Calculated properties

MACE-MPA-0 (machine-learned potential) predicts that Ca5VO6 (C2/m) (uniaxial strain ε = +2% along [010]) (remark: not the ground state) has a volume per atom of 13.7 Å^3/atom.
r2SCAN predicts that Cu2CdSnS2Se2 (C2) (-0.75% biaxial strain parallel to (001)) has a volume per atom of 22.7 Å^3/atom.
PET-MAD-S 1.6 (machine-learned potential) gives InAlN2 (Cm) a volume per atom of 12.8 Å^3/atom.
PBEsol predicts that RhNi (P4/mmm) has a volume per atom of 12.0 Å^3/atom.
GAM predicts that In2Ga2P3As (Fmm2) has a volume per atom of 24.5 Å^3/atom.
MACE-MPA-0 (machine-learned potential) gives KBa2SbO (P4/mmm) a volume per atom of 31.4 Å^3/atom.
PBEsol gives Ga2AlAsSb2 (I-4m2) (uniaxial strain ε = -2% along [110]) a volume per atom of 21.1 Å^3/atom.
PET-OMat-S (machine-learned potential) gives BaPtTe (P-6m2) a volume per atom of 29.9 Å^3/atom.
PET-OMat-S (machine-learned potential) predicts that PdCuZn2 (Pmmn) has a volume per atom of 13.8 Å^3/atom.
r2SCAN+rVV10 predicts that Ni4InSn7 (Amm2) has a volume per atom of 18.4 Å^3/atom.
HSE06 predicts that CsCl-type InPd has a volume per atom of 17.5 Å^3/atom.
mBEEF predicts that Ca4Ag3AuP4 (Imm2) has a volume per atom of 21.2 Å^3/atom.
HSE06 gives Ta3V2 (Fmmm) a volume per atom of 16.2 Å^3/atom.
HSE06 gives AgCuIn4 (P4/mmm) a volume per atom of 22.8 Å^3/atom.
HSE06 predicts that MgZn3Se2Te2 (Pm) has a volume per atom of 26.9 Å^3/atom.
rMS-RPBEl predicts that Sn2SeTe (Pmm2) has a volume per atom of 30.3 Å^3/atom.
r2SCAN predicts that Mg2SeTe (R-3m) has a volume per atom of 23.3 Å^3/atom.
LDA gives Ca4CdAs (P4/mmm) a volume per atom of 29.7 Å^3/atom.
When unstrained PdSe2 (Pbca) is measured, the volume is 21.20 Å³/atom (diffraction). SCAN gives 1T-PdSe2 (P-3m1) (-1% uniaxial strain along [0001]) a volume per atom of 20.2 Å^3/atom.
PBEsol predicts that Sr2BiTaO6 (Fm-3m) has a volume per atom of 15.3 Å^3/atom.
PBEsol gives La3AlS (Pm-3m) a volume per atom of 31.7 Å^3/atom.
PBEsol predicts that BaNiS3 (P63/mmc) has a volume per atom of 20.5 Å^3/atom.
vdW-DF2 gives Zr2WSi6 (C222) a volume per atom of 16.6 Å^3/atom.
r2SCAN gives YMnRuSi2 (I-4m2) a volume per atom of 16.3 Å^3/atom.